Crystal	Symmetry	System	Theory	Remark	Result	experiment
Mo4ZrSTe9	Cm	-	DFT-HSE06	doubtful: it includes the strain energy of another functional's geometry	ΔEf -0.4 eV atom⁻¹	-
PbZn4S3Se2	I4mm	-	PET-OMAD-S (machine-learned potential)	-	softest optical mode frequency at q = 0 (negative if unstable) 13.88 cm^-1	-
SrPdH6 (strontium palladium hydride)	R-3m	-	DFT-PBEsol	-	real refractive index (193 nm) 1.694; 193 nm extinction coefficient 0.918; directionally averaged long-wavelength refractive index 2.441; optical birefringence (extraordinary minus ordinary) 0.081	-
Sn3GeSi8	Cm	under uniaxial strain of -0.75% in the [001] direction	GFN1-xTB (tight binding)	-	volume per atom 26 Å³/atom	-
BaGe7P12	R-3	+2% biaxial strain in the (0001) plane	PBEsol+D3(BJ)	-	calculated VBM–CBM gap 0.9 eV	unstrained BaGe7P12 (R-3): band gap 1.6 eV (powder, diffuse reflectance)
PtPd2Al intermetallic	Fmmm	under uniaxial strain of +1% in the [100] direction	DFT-r2SCAN	-	volume per atom 15 Å³/atom	-
FePt2 intermetallic	I41/amd	magnetic ordering: ferromagnetic	DFT-PBEsol	-	magnetic moment 1.2 μB per atom	-
MgSnO3	R32	-	DFT-PBEsol	-	mh* (harmonic average over directions) 2.073 m_e	-
Li2CdSTe	P3m1	+4.5% biaxial strain in (0001), no Poisson relaxation	DFT-r2SCAN	-	calculated VBM–CBM gap 2.0 eV	-
CrFeB8 (chromium iron boride)	Pmn21	under 8 GPa	DFT-r2SCAN	-	unit-cell parameter a 2.908 angstrom; cell length b 10.62 angstrom; length of lattice vector c 4.563 angstrom; density 4.580 g/cc; average nearest-neighbor distance ⟨dNN⟩ 1.759 angstrom; ⟨d⟩ from the Fe site to its 12 NNs 2.121 angstrom	-
C4H12F4O2Se2Sn2	P-1	-	MACE-MPA-0+D3(BJ) (machine-learned potential)	without LO-TO splitting	top zone-centre optical mode 3094 cm^-1	-
TaAsSe	Immm	-	DFT-PBEsol	-	volume per atom 18 Å³/atom	-
NiZn2In intermetallic	P63/mmc	in the NiZn2Al lattice	vdW-DF-cx	-	electronic DOS in a window of about ±0.2 eV centered on the Fermi energy 0.233 states/eV per atom	-
VTaFe4	F-43m	-	SCAN	doubtful: the cells may be in different spin or electronic states, so their differences needn't come from the stated change	electronic DOS in a window of about ±0.2 eV centered on the Fermi energy 0.811 states/eV per atom; spin polarisation in the vicinity of the Fermi level 38.27 %; highest spin magnetic moment among all atomic sites 2.237 μB	-
Nb2Rh2TlSb (niobium rhodium thallium antimonide)	I-42d	-	DFT (LDA)	-	calculated Eg (direct) 0.326 eV	-
silver(I) dicyanamide (AgC2N3)	Pnma	-	DFT-PBEsol	doubtful	mh* (harmonic average over directions) 1.204 m_e	-
CsCl-type strontium monotelluride	-	under 1 GPa	M06-SX	-	absorption edge at α = 10 μm⁻¹ 2.610 eV; 589 nm reflectivity 23.10 %; real refractive index (589 nm) 2.851; 589 nm extinction coefficient 0.013; real refractive index (193 nm) 1.773; 193 nm extinction coefficient 2.304	SrTe (Fm-3m) at ambient pressure: refractive index 2.408 (at 589 nm)
Sb2Se2Te	R-3m	under uniaxial strain of -1% in the [11-20] direction	r2SCAN+D3(BJ)	-	volume per atom 29 Å³/atom	unstrained Sb2Se2Te (R3m): volume 28.79 Å³/atom (diffraction)
MoRu5Si4 (molybdenum ruthenium silicide)	P4/mmm	-	DFT-r2SCAN	-	GH 117.5 GPa; Hill Young's modulus EH 309.9 GPa; elastic constant C11 536.5 GPa; elastic constant C12 148.1 GPa; elastic constant C13 174.2 GPa; elastic constant C33 491.5 GPa	-
Au4Cu3In intermetallic	I4/mmm	under uniaxial strain of +2.4% in the [100] direction	DFT-HSE06	-	calculated VBM–CBM gap 0.0 eV	-
TaNbInSi (tantalum niobium indium silicide)	P-3m1	-	DFT-r2SCAN	-	volume per atom 19 Å³/atom	-
V2Ta3W2C7 (vanadium tantalum tungsten carbide)	R3m	-	DFT-PBEsol	-	electronic DOS in a window of about ±0.4 eV centered on the Fermi energy 0.452 states/eV per atom	-
C16H22O8	P-1	under 2 GPa	r2SCAN+D3(BJ)	doubtful: two programs disagree under rVV10	unit-cell parameter a 6.302 angstrom; cell length b 7.296 angstrom	C16H22O8 (P-1): a = 7.752, b = 9.354, c = 6.814 Å (293 K, X-ray diffraction, on the paper's own axes)
ζ-dimanganese nitride	Pbcn	-	OFR2	-	electronic DOS in a window of about ±0.4 eV centered on the Fermi energy 0.600 states/eV per atom; spin polarisation in the vicinity of the Fermi level 1.83 %; highest spin magnetic moment among all atomic sites 2.387 μB	ordered moment 1.6 μB (orthorhombic, for Mn, 120 K)